Na2CdSnS4 (#121) by DFT-PBE (remark: doubtful: it includes the strain energy of another functional's geometry) → energy of formation -0.77 eV/atom
TaN (#189), (10-10)-oriented surface, slab thickness = 16.5 Å by DFT-PBE (remark: doubtful: it includes the strain energy of another functional's geometry) → surface energy 2.89 J/m2
delta′-NbN (P63/mmc), (10-10) surface, 5.1 Å film by DFT-PBEsol → mean distance to the nearest neighbour 2.113 Å, distance between the film's outermost nuclei 3.786 Å, shortest distance between two atoms 2.097 Å
2H-TaS2, two-dimensional (2D) nanosheet, 4-layer slab by DFT (LDA) → density of states within about 0.2 eV of the Fermi level 0.754 states/eV per atom
AlGaMgO4 (#160) by DFT-PBEsol → volume 10.3 Å³/atom
VZn3 (Pm-3m), (111) surface, 8.7 Å film by DFT-PBEsol → density of states within about 0.2 eV of the Fermi level 1.048 states/eV per atom
Hf3Zr4C2N5 (#107), O substitutional on N (O_N) (next to 1 Hf and 5 Zr), doped with 20% oxygen by DFT-PBE → density of states within about 0.4 eV of the Fermi level 0.292 states/eV per atom
HfSnTeSSe2, two-dimensional (2D) nanosheet by RPBE (remark: doubtful) → ionization energy 5.72 eV
Al4GeO8 (#12), Mg substitutional on Al (Mg_Al) (6-fold site), 1/8 substitution by DFT-PBEsol → net spin moment of the cell 0.999 μB, largest spin moment on one atom 0.191 μB
FeB-type TiSi, (100)-oriented surface, slab thickness = 9.8 Å by DFT (LDA) → work function 3.27 eV
AgAlS2 (P3m1) by PET-MAD-S 1.6 (machine-learned potential) → energy of formation -0.86 eV/atom
In3GaTe2Se2 (#5), (100)-oriented surface, slab thickness = 12.2 Å by DFT-HSE06 (remark: doubtful: the cells may differ in a second way, such as a distortion that only some of them made, so their differences needn't come from the stated change) → calculated smallest direct gap 1.199 eV
AuInSb (#38) by optB88-vdW → density of states within about 0.4 eV of the Fermi level 0.388 states/eV per atom
In3Ga2AlSb6 (#1), Hg substitutional on In (Hg_In) (site 1 of 3), 1/6 substitution by PBEsol+D3(BJ) → calculated gap between filled and empty levels 0.000 eV
Zr2CN (#166), Hf substitutional on Zr (Hf_Zr), 1/14 substitution by DFT-r2SCAN → density of states within about 0.4 eV of the Fermi level 0.235 states/eV per atom
chalcopyrite MgSnAs2, (110)-oriented surface, slab thickness = 8.7 Å by DFT-PBE → ionization energy 5.14 eV
GeBiSb3Te7 (#156), neutral Te vacancy (V_Te) (site 4 of 7), 36-site supercell by rev-vdW-DF2 → mean outward shift of the defect site's first shell of neighbours -0.071 Å, largest shift of a host atom 0.411 Å
ferroelectric orthorhombic ZrO2, (100)-oriented surface, slab thickness = 10.6 Å by revPBE (remark: doubtful: it includes the strain energy of another functional's geometry) → surface energy 0.98 J/m2; vs experimental value: ZrO2 (phase not stated): mean surface energy 0.6 J/m²
Al2PSb (#160), (11-20)-oriented surface, slab thickness = 10.3 Å by DFT-HSE06 → ionization energy 5.36 eV
BeTiCTe (#160), (11-20)-oriented surface, slab thickness = 8.4 Å by DFT-PBEsol (remark: doubtful: the cells may differ in a second way, such as a distortion that only some of them made, so their differences needn't come from the stated change) → surface energy -0.76 J/m2
InGa5P6 (#156) by SevenNet-l3i5+D3(BJ) (machine-learned potential) → shear modulus (Hill average) 35.72 GPa, Young's modulus (Hill average) 92.22 GPa, elastic constant C11 121.4 GPa, elastic constant C12 48.76 GPa, elastic constant C13 41.65 GPa, elastic constant C33 156.9 GPa
W3Mo (#10), neutral W vacancy (V_W) (site 2 of 2), 32-atom supercell, Mo-rich conditions by DFT-PBEsol → defect formation energy 3.31 eV
antifluorite K2O by MACE-MPA-0 (machine-learned potential) → volume 23.0 Å³/atom; vs experimental value: volume 22.22 Å³/atom (diffraction)
MnNiAs (#216), (110)-oriented surface, slab thickness = 10.0 Å by DFT-PBEsol → net moment 1.33 μB/atom